* monoclinic rubidium niobium molybdenum oxide RbNbMoO4 (Pm), non-spin-polarized: r2SCAN+rVV10 volume 14.4 Å³ per atom
* trigonal Ag12Te5S2 (P-3m1): DFT (PBE) volume 23.4 Å³ per atom
* monoclinic cadmium pyrosulfate (CdS2O7) (C2): r2SCANh volume 13.9 Å³ per atom
* rhombohedral manganese silver oxide MnAg5O2 (R-3m): r2SCAN meta-GGA volume 14.7 Å³ per atom
* A-type scandium(III) oxide: HSE06 hybrid DFT volume 10.9 Å³ per atom [experiment: Sc2O3 (Ia-3): volume = 11.80 Å³/atom (diffraction)]
* orthorhombic scandium nickel germanide ScNi2Ge (Cmcm): r2SCAN meta-GGA volume 14.1 Å³ per atom
* tetragonal manganese nickel gold arsenide Mn2NiAuAs2 (P-4m2): r2SCAN meta-GGA volume 17.2 Å³ per atom
* orthorhombic potassium nickel oxide K2NiO3 (Cmcm): r2SCAN+U volume 14.7 Å³ per atom
* cubic RhSbS (P213): r2SCAN meta-GGA volume 18.6 Å³ per atom
* monoclinic zirconium(IV) iodide (ZrI4) (C2/c): r2SCAN+rVV10 volume 40.7 Å³ per atom
* tetragonal lithium silver gallium telluride LiAgGa2Te4 (I-4): r2SCAN+rVV10 volume 29.8 Å³ per atom
* trigonal lithium strontium gold germanide LiSrAuGe (P3m1): DFT (PBE) volume 24.3 Å³ per atom
* tetragonal Sc-Ga compound Sc5Ga3 (I4/mcm): r2SCAN meta-GGA volume 20.4 Å³ per atom
* orthorhombic Ca3SiO (Pnma): DFT (PBE) volume 21.1 Å³ per atom [experiment: volume = 20.98 Å³/atom (diffraction)]
* hexagonal zirconium niobium silicide ZrNbSi (P-62m): r2SCAN meta-GGA volume 18.1 Å³ per atom
* monoclinic lithium manganese fluoride Li2MnF4 (C2/m): r2SCAN+U volume 10.8 Å³ per atom
* rhombohedral indium chromium vanadium sulfide InCr2VS6 (R-3): r2SCAN+rVV10 volume 18.8 Å³ per atom
* scheelite-type ZnCaF4: r2SCAN meta-GGA volume 12.7 Å³ per atom [experiment: volume = 13.00 Å³/atom (diffraction)]
* cubic Li-Ac-Tl compound LiAcTl2 (Fm-3m): r2SCAN meta-GGA volume 29.4 Å³ per atom
* monoclinic CsNaLi2N12 (C2/m): r2SCAN meta-GGA volume 14.7 Å³ per atom
* triclinic calcium cobalt iron oxide Ca2CoFeO6 (P-1): HSE06 hybrid DFT volume 10.5 Å³ per atom
* tetragonal cesium copper oxide Cs3CuO4 (I-42m): r2SCAN meta-GGA volume 23.8 Å³ per atom
* tetragonal platinum titanium oxide Pt2TiO6 (P42/mnm), non-spin-polarized: r2SCAN+U volume 10.8 Å³ per atom
* cubic lanthanum gold germanide LaAuGe (F-43m): DFT (PBE) volume 26.4 Å³ per atom [experiment: LaAuGe (P63mc): volume = 23.45 Å³/atom (diffraction)]
* tetragonal lithium copper manganese sulfide LiCuMnS2 (P4222): r2SCAN meta-GGA volume 17.4 Å³ per atom
* hexagonal Th-Ni-Cu-In compound Th3Ni2CuIn3 (P-62m): r2SCAN meta-GGA volume 21.8 Å³ per atom
* hexagonal Zr2AsTe (P63/mmc): r2SCAN meta-GGA volume 22.7 Å³ per atom
* hexagonal titanium molybdenum carbide TiMoC2 (P63/mmc), non-spin-polarized: r2SCAN meta-GGA volume 10.1 Å³ per atom
* tetragonal barium samarium platinum oxide BaSm2PtO5 (P4/mbm): r2SCAN meta-GGA volume 14.7 Å³ per atom [experiment: volume = 14.64 Å³/atom (diffraction)]
* orthorhombic Th-Ni-Pt compound Th2NiPt (Amm2): r2SCAN meta-GGA volume 23.4 Å³ per atom
* rhombohedral iron trihydroxide (Fe(OH)3) (R-3): HSE06 hybrid DFT volume 7.8 Å³ per atom
* WReAlSi3 (P4mm): r2SCAN meta-GGA volume 13.5 Å³ per atom